B3 ZnO | vdW-DF-cx | V/N 12.1 Å³/atom [measured: ZnO (P63mc): volume = 11.90 Å³/atom (293 K, diffraction)]
Co$_5$Pd$_2$ [C2/m] | LDA (VWN) | magnetic moment 1.28 μ_B/atom
RhNiCuAl$_3$ [Cmcm] | r2SCAN | volumetric mass density 6.542 g/cm³ | nearest-neighbor distance averaged over all atoms 2.463 Å | lattice constant a 4.251 Å | lattice parameter b 8.496 Å | unit cell dimension c 8.605 Å | mean bond length between the Rh site and its 14 nearest neighbours 2.741 Å
TaWO$_4$ [I$\bar{4}$m2] | LDA | D(E) averaged from about 0.2 eV below to about 0.2 eV above E$_F$ 0.229 states/eV per atom
PdPt$_2$Te$_3$ [Cmc2$_1$] | revPBE (remark: doubtful: it includes the strain energy of another functional's geometry) | formation energy per atom -0.25 eV atom⁻¹
MoSeTe, 2D sheet, +1% biaxial strain in its plane | Stillinger-Weber (force field) | E$_{strained}$ − E$_{unstrained}$ 2.432 meV per atom | mean in-plane 2D stress (positive = tensile) 1.118 N/m
Ti$_3$Al$_3$C$_5$ [P6$_3$/mmc] | r2SCAN | V/N 10.6 Å³/atom
CdZnSeTe [R3m], -3.6% biaxial strain in the (10-10) plane | PBE | unit cell dimension c 20.59 Å | volumetric mass density 5.653 g/cm³ | nearest-neighbor distance averaged over all atoms 2.541 Å | minimum first-shell distance around Se 2.440 Å | largest Se–ligand distance in the first coordination shell 2.660 Å | lattice strain perpendicular to the (10$\bar{1}$0) planes 3.292 %